{"formula": "monoclinic Be1 Se2", "sg": "C2/m, no. 12", "case": "at 2 GPa", "xc": "HSE06", "remark": "doubtful", "calculated Eg [eV]": 0.00}
{"formula": "orthorhombic Mn2 N1", "sg": "Pnnm, no. 58", "case": "+2% biaxial strain in (001), no Poisson relaxation", "xc": "HSE06", "calculated Eg [eV]": 0.00}
{"formula": "monoclinic Mn1 Na1 O6 Si2", "sg": "C2/c, no. 15", "case": "spins antiparallel between neighbouring (001) planes", "xc": "HSE06", "calculated Eg [eV]": 2.96}
{"formula": "cubic Cu3 In1", "sg": "Fm-3m, no. 225", "xc": "HSE06", "calculated Eg [eV]": 0.00}
{"formula": "tetragonal Cu1 Fe1 O3 Se1 Sr2", "sg": "P4/nmm, no. 129", "xc": "PBEsol+SOC", "calculated Eg [eV]": 0.00}
{"formula": "monoclinic Mg2 Pb1 Te4 Zn1", "sg": "Cm, no. 8", "xc": "HSE06", "calculated Eg [eV]": 1.68}
{"formula": "VSn2PtS8", "sg": "P2/m", "xc": "PBEsol+DMFT", "calculated Eg [eV]": 0.00}
{"formula": "trigonal Ge1 Mg1 Se3 Zn1", "sg": "P3m1, no. 156", "case": "using the MgSnZnSe3 cell parameters", "xc": "HSE06", "calculated Eg [eV]": 0.70}
{"formula": "orthorhombic Ag4 Mg1 Ti1", "sg": "Cmmm, no. 65", "case": "+0.75% [100] uniaxial strain", "xc": "HSE12", "calculated Eg [eV]": 0.00}
{"formula": "tetragonal Mg1 O4 V2", "sg": "I41/amd, no. 141", "xc": "r2SCAN", "calculated Eg [eV]": 0.00}
{"formula": "monoclinic Nb1 S2 Se2 Ta1", "sg": "C2/m, no. 12", "xc": "HSE06+D3(BJ)", "calculated Eg [eV]": 0.00}
{"formula": "trigonal Al2 C2 Cr3 Mo1", "sg": "P3m1, no. 156", "case": "under biaxial strain of +0.5% in the (10-10) plane", "xc": "HSEsol", "calculated Eg [eV]": 0.00}
{"formula": "triclinic C52H32N6", "sg": "P-1, no. 2", "case": "at 1 GPa", "xc": "HSE06+D3", "calculated Eg [eV]": 2.32}
{"formula": "tetragonal Sc8 Si1", "sg": "I4/mmm, no. 139", "xc": "PBEsol", "calculated Eg [eV]": 0.00}
{"formula": "tetragonal Cs1 I6 Rb1 Sn1", "sg": "P42/mmc, no. 131", "xc": "HSE12", "calculated Eg [eV]": 0.89}
{"formula": "hcp Cu", "case": "+4.5% biaxial strain in (0001), no Poisson relaxation", "xc": "SCAN", "calculated Eg [eV]": 0.00, "experiment": "unstrained Cu (phase not stated): band gap = 0 eV (a metal, no gap)"}
{"formula": "monoclinic Ge4 Hf3 Pd4 Zr1", "sg": "Cm, no. 8", "case": "+0.5% [100] uniaxial strain", "xc": "HSE06", "calculated Eg [eV]": 0.00}
{"formula": "monoclinic Nb2 Ni1 Ta1 W4", "sg": "C2/m, no. 12", "xc": "WC", "calculated Eg [eV]": 0.00}
{"formula": "trigonal As4 Ba3 Cu2 Mg2", "sg": "P-3m1, no. 164", "xc": "B1WC", "calculated Eg [eV]": 1.01}
{"formula": "rhombohedral Hg6 Mg1 Te7", "sg": "R3m, no. 160", "xc": "B1WC", "calculated Eg [eV]": 0.28}
{"formula": "GeSe2", "sg": "Fdd2", "xc": "PBEsol", "calculated Eg [eV]": 1.37, "experiment": "GeSe2 (P21/c): band gap = 2.74 eV (at an unstated temperature)"}
{"formula": "monoclinic C10H8N2", "sg": "P21/c, no. 14", "case": "+3% [001] uniaxial strain", "xc": "RS-DDH", "calculated Eg [eV]": 5.82}
{"formula": "tetragonal Al8 Ni3 Rh3 Ru2", "sg": "P4/mmm, no. 123", "case": "under biaxial strain of +1% in the (001) plane", "xc": "HISS", "calculated Eg [eV]": 0.00}
{"formula": "rhombohedral In6 O12 W1", "sg": "R-3, no. 148", "xc": "HSE06", "calculated Eg [eV]": 3.69}